monoclinic Lu2UO5 (Cm, monoclinic); r²SCAN; volume 14.1 Å³ per atom
trigonal AgCrTeO6 (P312, trigonal); PBE; volume 12.8 Å³ per atom
orthorhombic TiRhP (Pnma, orthorhombic); r²SCAN; volume 13.7 Å³ per atom
orthorhombic RbClO4 (Cmcm, orthorhombic); PBE; volume 21.2 Å³ per atom; vs measured: RbClO4 (Pnma): volume 16.82 Å³/atom (diffraction)
half-Heusler TiIrSn; r²SCAN; volume 19.6 Å³ per atom
ScRuSn (P-62m); r²SCAN; volume 18.5 Å³ per atom
MgAl2O4 spinel (Fd-3m, cubic); r²SCAN; volume 9.4 Å³ per atom; vs measured: volume 9.45 Å³/atom (diffraction)
K2PbO3 (Cmc21); r²SCAN; volume 18.5 Å³ per atom; vs measured: K2PbO3 (P63/mcm): volume 15.87 Å³/atom (diffraction)
BaCrBr4 (I4/mcm); r2SCAN+rVV10; volume 32.7 Å³ per atom
trigonal LaGeBr (P-3m1, trigonal); vdW-DF-cx; volume 29.0 Å³ per atom
rhombohedral SbSiTe3 (R-3, rhombohedral); vdW-DF3-opt2; volume 31.9 Å³ per atom
triclinic Hg2Pd2Se3S (P1, triclinic); vdW-DF-cx; volume 22.1 Å³ per atom
monoclinic Li2Fe2OSe3 (C2, monoclinic); r²SCAN; volume 19.2 Å³ per atom
VO(AsO4) (P4/n); r2SCAN+U; volume 12.3 Å³ per atom; vs measured: VO(AsO4) (P21/c): volume 11.92 Å³/atom (298 K, diffraction)
orthorhombic FeF3 (C2221, orthorhombic); r2SCAN+U; volume 14.6 Å³ per atom; vs measured: FeF3 (R-3c): volume 12.98 Å³/atom (diffraction)
hexagonal SmPO4 (P6222, hexagonal); r²SCAN; volume 15.0 Å³ per atom; vs measured: SmPO4 (P21/c): volume 11.85 Å³/atom (diffraction)